DFT results

Al5NP3As (Imm2) was studied in DFT (PBEsol), where its volume equals 18.3 Å³/atom. Experiment gives Si (P63/mmc) a highest zone-centre phonon of 516 cm⁻¹ (4-layer polytype, powder, Raman at room temperature). hexagonal diamond Si was studied in DFT (PBEsol) (remark: without LO-TO splitting), where its top optical phonon equals 504 cm-1.